- C15 TaV2 (Fd-3m), -1% strain applied along the [001] axis: MACE-MPA-0 (machine-learned potential) volume 15.1 Å³/atom [experimental value: unstrained TaV2 (Fd-3m): volume 15.29 Å³/atom (diffraction)]
- tetragonal Co3 Fe1 Ni3 Pt1 (P-4m2): GGA-PBEsol volume 11.1 Å³/atom
- fluorite-type AuIn2: GGA-PBEsol volume 23.1 Å³/atom [experimental value: volume 22.91 Å³/atom (diffraction)]
- monoclinic indium sulfide (Cc): r²SCAN volume 26.9 Å³/atom [experimental value: In2S3 (R-3c): volume 21.83 Å³/atom (diffraction)]
- rhombohedral ordered NiGe0.25Si0.75 (R3), -1.2% strain applied along the [1-100] axis: DFT-LDA volume 11.3 Å³/atom
- rhombohedral C7 Nb1 Ta6 (R-3m), external pressure of 9 GPa: GGA-PBEsol volume 10.7 Å³/atom
- orthorhombic Al3 Pt5 (Pbam), +2.4% isotropic strain within the (001) plane: GGA-PBEsol volume 14.7 Å³/atom
- trigonal Cr1 N6 Nb4 Ta1 (P3m1): PET-MAD-S 1.6 (machine-learned potential) volume 10.5 Å³/atom
- rhombohedral N1 Nb1 Si1 V1 (R3m), external pressure of 4.5 GPa: r²SCAN volume 12.3 Å³/atom
- trigonal Ag1 In1 O1 S1 (P3m1): GGA-PBE volume 20.3 Å³/atom
- orthorhombic Al4 O5 (Cmcm), external pressure of 7.5 GPa: GGA-PBEsol volume 9.8 Å³/atom
- tetragonal Hf1 N3 W2 (I4/mmm): GGA-PBE volume 11.0 Å³/atom
- monoclinic B3 In1 N2 P2 (Cm): r2SCAN+D3(BJ) volume 13.1 Å³/atom
- orthorhombic As1 Cl2 Cu3 P2 (Fmm2), external pressure of 3 GPa: GGA-PBE volume 19.6 Å³/atom
- monoclinic Cu6 Sn5 (C2/c), +3% isotropic strain within the (001) plane: r²SCAN volume 18.3 Å³/atom [experimental value: unstrained Cu6 Sn5 (C2/c): volume 17.78 Å³/atom (diffraction)]
- orthorhombic Hf2 O8 Si1 Zr1 (Amm2): GGA-PBEsol volume 10.7 Å³/atom